Calculated properties

Within HSE06+D3, empressite (AgTe) is found to have an energy of formation of -0.09 eV per atom.
tetragonal FeTe was studied in r2SCAN0, where its energy of formation equals -0.47 eV per atom.
C<sub>6</sub>Cr<sub>23</sub> (Fm-3m, cubic) was studied in PBE+D3, where its energy of formation equals -0.10 eV per atom. When it is measured, the formation enthalpy is -341 kJ/mol (298.15 K, oxygen-saturated carbide, third-law CO equilibrium).
Cs<sub>2</sub>CuNbSe<sub>4</sub> (Fddd, orthorhombic) was studied in RPBE, where its energy of formation equals -0.99 eV per atom.
cubic Rb<sub>2</sub>S was studied in r2SCAN+D3, where its energy of formation equals -1.24 eV per atom. Experimentally, it has a formation enthalpy of -83.2 kcal/mol, or -1.2 eV/atom (298 K).
Ge<sub>3</sub>Nb<sub>5</sub> (I4/mcm, tetragonal) was studied in PBE, where its energy of formation equals -0.49 eV per atom.
S<sub>3</sub>Zr (P2<sub>1</sub>/m, monoclinic) was studied in PBE+D3, where its energy of formation equals -1.30 eV per atom. As measured, S3Zr (P21/m) has a formation enthalpy of -1.606 eV/atom (powder, assessed value from Chemical Thermodynamics of Zirconium).
Within r2SCAN+D4, cubic Cd<sub>2</sub>O<sub>12</sub>S<sub>3</sub>Tl<sub>2</sub> is found to have an energy of formation of -1.53 eV per atom.